Simulation summary

Experimentally, Co2FeSi (L2_1 Heusler, Fm-3m) has a saturation moment per atom of 1.492 μB (5 K, SQUID magnetometry). Within GGA-PBEsol, Co2FeSi (Pm-3m, No. 221) is found to have a net magnetic moment of 1.19 μB/atom.
The (100) surface of UPTe (I4/mmm) (8.0 Å film) was studied in MS-B86bl, where its net magnetic moment equals 0.28 μB/atom.
Within r2SCAN+rVV10, a two-dimensional (2D) nanosheet of CoS2O6F2 (P-3, No. 147) (1L) is found to have a net magnetic moment of 0.27 μB/atom.
the Co2Pd3Ni (11-20) surface (P3m1, No. 156) (thickness t = 7.9 Å) was studied in GGA-PBEsol, where its net magnetic moment equals 0.88 μB/atom.
As measured, GdNi4In (F-43m) has a saturation moment per atom of 1.15 μB (powder, 2 K, SQUID magnetometry). GdNi4In (F-43m, No. 216) was studied in AM05+U, where its net magnetic moment equals 1.16 μB/atom.
MnSi2 (I4/mmm, No. 139) was studied in GGA-PBEsol, where its net magnetic moment equals 0.30 μB/atom.
Within GGA-PBEsol, a film with its surfaces parallel to the (001) planes of NdTeCl (approx. thickness 8 Å, Se instead of the outermost Te) is found to have a net magnetic moment of 1.00 μB/atom.
Within GGA-PBEsol, a film with its surfaces parallel to the (110) planes of Cs2NaTiCl6 (thickness: approx. 11 Å) is found to have a net magnetic moment of 0.10 μB/atom.
the FeCo5 (10-10) surface (P-62m, No. 189) (thickness t = 11.1 Å) was studied in GGA-PBEsol, where its net magnetic moment equals 1.78 μB/atom.
Ti8Co7Ir (I4/mmm, No. 139) was studied in GGA-PBEsol, where its net magnetic moment equals 0.36 μB/atom.
CrFe3Co4 (Fmm2, No. 42) was studied in r²SCAN (remark: doubtful), where its net magnetic moment equals 1.25 μB/atom.
Within GGA-PBEsol, the KGdPdO3 (100) surface (C2/m, No. 12) (thickness t = 6.3 Å) is found to have a net magnetic moment of 1.17 μB/atom.
Within GGA-PBEsol, Co4Ni3Pt2Cu (Cm, No. 8) is found to have a net magnetic moment of 0.95 μB/atom.
Within r²SCAN, the Co4Pd (11-20) surface (R-3m, No. 166) (thickness t = 7.6 Å) is found to have a net magnetic moment of 1.58 μB/atom.
Within r²SCAN, SrCuMnSe3 (P21/m) is found to have a net magnetic moment of 0.68 μB/atom.
Within LDA+U, CoC4N6 (P4_2/mnm, No. 136) is found to have a net magnetic moment of 0.27 μB/atom.
A film with its surfaces parallel to the (100) planes of Sr2Ni3 (approx. thickness 8 Å, Ca instead of the outermost Sr) was studied in r²SCAN, where its net magnetic moment equals 0.22 μB/atom.
the Fe2Ir (010) surface (Cmcm, No. 63) (thickness t = 13.2 Å) was studied in HSE (remark: not the ground state), where its net magnetic moment equals 2.28 μB/atom.
the Mn3Fe4 (001) surface (I4/mmm, No. 139) (thickness t = 9.8 Å) was studied in r²SCAN, where its net magnetic moment equals 2.63 μB/atom.
The (10-10) surface of Mn2AlO6 (P-31m) (16.3 Å film) was studied in optPBE-vdW, where its net magnetic moment equals 0.56 μB/atom.
MoFe4 (I4/mmm, No. 139) was studied in r²SCAN (remark: doubtful), where its net magnetic moment equals 1.86 μB/atom.
A two-dimensional (2D) nanosheet of MnC2O6 (R-3, No. 148) (layer count 2) was studied in rVV10, where its net magnetic moment equals 0.33 μB/atom.
SrAgCrTe3 (P2_1/m, No. 11) was studied in r²SCAN, where its net magnetic moment equals 0.50 μB/atom.
Within GGA-PBEsol, the (110) surface of SrFeO2Cl (C2/m) (10.8 Å film) (remark: not the ground state) is found to have a net magnetic moment of 0.86 μB/atom.